hybrid DFT (HSE06) predicts that Ag2CdSiS4 (space group I-42m, no. 121) has a calculated energy band gap of 2.14 eV. As measured, Ag2CdSiS4 (Pmn21) has a band gap of 2.56 eV (powder, diffuse reflectance).
r2SCANh predicts that Cu3BSe4 (space group I-42m, no. 121) has a calculated energy band gap of 0.00 eV.
r2SCAN+rVV10 gives Hg2ZnTeS2 (space group Cmc21) a calculated energy band gap of 0.49 eV.
HSEsol gives Cu2ZnSnSe3S (space group P1) a calculated energy band gap of 1.00 eV. Experiment gives Cu2ZnSn(S0.25Se0.75)4 (alloy, kesterite, I-4) an optical gap of 1.1 eV (film, solar cell absorber, S/(S+Se) ratio by EDS, external quantum efficiency).
r2SCAN+rVV10 predicts that ZnS (space group P6222) has a calculated energy band gap of 2.18 eV. In experiments on ZnS (sphalerite, F-43m), the band gap is 3.8 eV (p-type).
DD-r2SCANH with spin-orbit coupling gives AgZn2AlTe4 (space group I-42m, no. 121) a calculated energy band gap of 2.10 eV.
DFT (r2SCAN) gives Ca2Rh5B4 (space group Fmmm, no. 69) a calculated energy band gap of 0.00 eV.
PBE0 predicts that LaAg(CO3)2 (space group Pmc21, no. 26) has a calculated energy band gap of 5.02 eV.
DFT (r2SCAN) gives Ca2Pd2Pt2P3 (space group I-4m2) a calculated energy band gap of 0.00 eV.
hybrid DFT (HSE06) gives MgZrN2 (space group P63/mmc, no. 194) a calculated energy band gap of 1.10 eV.
hybrid DFT (HSE06) predicts that LaSbS3 (space group Pnma, no. 62) has a calculated energy band gap of 1.60 eV.
G₀W₀@HSE06 with spin-orbit coupling predicts that YIn7N8 (space group Cm, no. 8) (start: HSE06) has a calculated energy band gap of 1.36 eV.
hybrid DFT (HSE06) predicts that Ag16Mg7CdO32 (space group I-4) has a calculated energy band gap of 2.28 eV.
HSEsol predicts that CoTe7Se8O32 (space group P1, no. 1) has a calculated energy band gap of 1.14 eV.
hybrid DFT (HSE06) gives AlSiS (space group R-3m, no. 166) a calculated energy band gap of 1.48 eV.
G0W0 with spin-orbit coupling predicts that K2Pb2Ge2O7 (space group P-3, no. 147) has a calculated energy band gap of 5.01 eV.
DFT (r2SCAN) gives Ag3BiSe3 (space group R3c, no. 161) a calculated energy band gap of 0.85 eV.
DFT (r2SCAN) gives HgCdTe2 (space group I-42d, no. 122) a calculated energy band gap of 0.32 eV.
hybrid DFT (HSE06) predicts that TlTiSbO6 (space group P312, no. 149) has a calculated energy band gap of 2.98 eV.
DD-r2SCANH with spin-orbit coupling gives MgCdSeS (space group P3m1, no. 156) a calculated energy band gap of 3.06 eV.
r2SCAN+rVV10 predicts that CdTe (space group P6422, no. 181) has a calculated energy band gap of 0.64 eV. Measurements on CdTe (sphalerite, F-43m) find a band gap of 1.5 eV (at Γ).
hybrid DFT (HSE06) gives Bi24PdAs7S48 (space group P1, no. 1) a calculated energy band gap of 1.23 eV.
HSE06+D3 predicts that CuHg2GaSe4 (space group I-42m, no. 121) has a calculated energy band gap of 0.62 eV.
hybrid DFT (HSE06) predicts that Bi12Ta3ReO28 (space group P1, no. 1) has a calculated energy band gap of 1.85 eV.